Formula	Space group	Case	Method	Volume [Å³/atom]	measured
Y₄SeS₃Te₂	C2, No. 5	-	SevenNet-l3i5 (machine-learned potential)	31.1	-
La₄S₂TeSeH₄	C2/m, No. 12	-	r²SCAN+D3(BJ)-ATM	19.5	-
chalcopyrite copper gallium telluride	I4̄2d, No. 122	+0.75% [001] uniaxial strain	PBEsol	26.8	-
Pd7Cd	Fm-3m	-2.4% uniaxial strain along [110]	r2SCAN	15.2	-
Hf₃ZrZn₂In₂	I4mm, No. 107	-	r2SCAN	19.7	-
InGa₃Al₂Sb₆	Pmm2, No. 25	-	PBEsol	29.7	-
Cd₂Si	Fm3̄m, No. 225	-	vdW-DF2	26.0	-
chalcopyrite copper aluminum disulfide	-	-	mBEEF	18.5	volume 18.38 Å³/atom (diffraction)